BaGd2O4 (Pnma) was studied in HSE06, on the structure from r2SCAN, where its ε<sub>∞</sub> equals 3.95.
U2PdS4 (Fdd2, #43) was studied in PBEsol+U, where its ε<sub>∞</sub> equals 14.63, its minimum optical vibrational frequency equals 57 1/cm, its maximum phonon frequency ω<sub>max</sub> at Γ (with NAC) equals 332 1/cm, its largest principal refractive index equals 4.31 and its average transverse effective charge of palladium equals -1.42 e.
Within r2SCAN, CaB<sub>2</sub>O<sub>4</sub>(I) is found to have an ε<sub>∞</sub> of 2.73, a lowest zone-centre optical mode frequency of 73 1/cm and a maximum phonon frequency ω<sub>max</sub> at Γ (with NAC) of 1612 1/cm.
Measurements on GeO2 (P42/mnm) find an electronic permittivity of 4.4 (along c). Within B3LYP, alpha-quartz GeO<sub>2</sub> (P3<sub>1</sub>21, No. 152) is found to have an ε<sub>∞</sub> of 2.77, a lowest zone-centre optical mode frequency of 115 1/cm and a maximum phonon frequency ω<sub>max</sub> at Γ (with NAC) of 965 1/cm.
In experiments on ZnS (zincblende, F-43m), the electronic permittivity is 5. Within HSE06, ZnS (Pa-3, No. 205) is found to have an ε<sub>∞</sub> of 6.14, a lowest zone-centre optical mode frequency of 76 1/cm and a maximum phonon frequency ω<sub>max</sub> at Γ (with NAC) of 341 1/cm.
AlNb<sub>4</sub>V<sub>3</sub>O<sub>16</sub> (Pmm2, No. 25) was studied in HSE06, on the structure from r2SCAN+U, where its ε<sub>∞</sub> equals 5.35.
Sr<sub>18</sub>NiTi<sub>6</sub>Ge<sub>2</sub>O<sub>36</sub> (Fmmm, No. 69) was studied in r2SCAN, where its ε<sub>∞</sub> equals 4.58, its lowest zone-centre optical mode frequency equals 50 1/cm, its maximum phonon frequency ω<sub>max</sub> at Γ (with NAC) equals 809 1/cm, its birefringence Δn at zero frequency equals 1.97 and its wavenumber of the lowest infrared-active vibration equals 106 1/cm.
CuAlF<sub>5</sub> (C2/c, No. 15) was studied in HSE06, on the structure from r2SCAN+U+rVV10, where its ε<sub>∞</sub> equals 2.13.
Within HSEsol, CsCuZnTiSe4 (P2) is found to have an ε<sub>∞</sub> of 4.33, a lowest zone-centre optical mode frequency of 41 1/cm and a maximum phonon frequency ω<sub>max</sub> at Γ (with NAC) of 380 1/cm.
Within HSEsol, AgAuICl (Cc) is found to have an ε<sub>∞</sub> of 4.08, a lowest zone-centre optical mode frequency of 16 1/cm and a maximum phonon frequency ω<sub>max</sub> at Γ (with NAC) of 315 1/cm.
CaTa3ON5 (P1) was studied in HSE06, where its ε<sub>∞</sub> equals 7.75, its lowest zone-centre optical mode frequency equals 118 1/cm and its maximum phonon frequency ω<sub>max</sub> at Γ (with NAC) equals 945 1/cm.
FeVO<sub>4</sub> (C2/m, No. 12) was studied in HSE06, on the structure from r2SCAN+U, where its ε<sub>∞</sub> equals 5.57.